Simulation summary

LiCa4F10 [C2/m] | HSE | max. abs. magnetic moment per F atom (within atomic spheres): 0.48 Bohr magnetons
LiNbO3-type MnTiO3 | HSE | max. abs. magnetic moment per Mn atom (within atomic spheres): 4.18 Bohr magnetons; vs lab value: ordered moment 3.9 μB (for Mn, at 2 K, by neutron diffraction)
C10H11ClCuN4O [P-1] | HSE | max. abs. magnetic moment per Cu atom (within atomic spheres): 0.71 Bohr magnetons
Br6 Co1 Cu1 Rb2 [P-1, No. 2] | HSE | max. abs. magnetic moment per Co atom (within atomic spheres): 2.62 Bohr magnetons | max. abs. magnetic moment per Cu atom (within atomic spheres): 0.51 Bohr magnetons
Ce3 Li1 S6 [Cmc2_1, No. 36] | HSE | max. abs. magnetic moment per Ce atom (within atomic spheres): 0.65 Bohr magnetons | max. abs. magnetic moment per S atom (within atomic spheres): 0.11 Bohr magnetons
Bi1 Co1 F5 [C2/c, No. 15] | HSE | max. abs. magnetic moment per Co atom (within atomic spheres): 2.63 Bohr magnetons
Cr1 O12 P3 V2 [C2/c, No. 15] | HSE | max. abs. magnetic moment per Cr atom (within atomic spheres): 2.53 Bohr magnetons | max. abs. magnetic moment per V atom (within atomic spheres): 1.49 Bohr magnetons
Bi1 Fe1 In2 O6 [R3, No. 146] | HSE | max. abs. magnetic moment per Fe atom (within atomic spheres): 4.05 Bohr magnetons | max. abs. magnetic moment per O atom (within atomic spheres): 0.10 Bohr magnetons
Ag3 Co1 F6 [P2_1/c, No. 14] | HSE | max. abs. magnetic moment per Co atom (within atomic spheres): 3.17 Bohr magnetons | max. abs. magnetic moment per F atom (within atomic spheres): 0.13 Bohr magnetons
Ag2 F8 Fe1 Pb1 [P2/m, No. 10] | HSE | max. abs. magnetic moment per Fe atom (within atomic spheres): 4.12 Bohr magnetons | max. abs. magnetic moment per Ag atom (within atomic spheres): 0.33 Bohr magnetons | max. abs. magnetic moment per F atom (within atomic spheres): 0.12 Bohr magnetons
C32H24Cl2Cu2N4O6 [P-1, No. 2] | HSE | max. abs. magnetic moment per Cu atom (within atomic spheres): 0.75 Bohr magnetons
SrPdVO5 [P-1] | HSE | max. abs. magnetic moment per Pd atom (within atomic spheres): 0.62 Bohr magnetons | max. abs. magnetic moment per O atom (within atomic spheres): 0.30 Bohr magnetons
Co2 F16 Sr5 [Ccce, No. 68] | HSE | max. abs. magnetic moment per Co atom (within atomic spheres): 3.21 Bohr magnetons | max. abs. magnetic moment per F atom (within atomic spheres): 0.11 Bohr magnetons
gamma-MnO2 [C2/m, No. 12] | HSE | max. abs. magnetic moment per Mn atom (within atomic spheres): 2.62 Bohr magnetons; vs lab value: MnO2 (rutile, P42/mnm): ordered moment 2.34 μB (for Mn, neutron scattering)
BaF3 [R-3m] | HSE | max. abs. magnetic moment per F atom (within atomic spheres): 0.68 Bohr magnetons
maricite NaNiPO4 [Pnma, No. 62] | HSE | max. abs. magnetic moment per Ni atom (within atomic spheres): 1.73 Bohr magnetons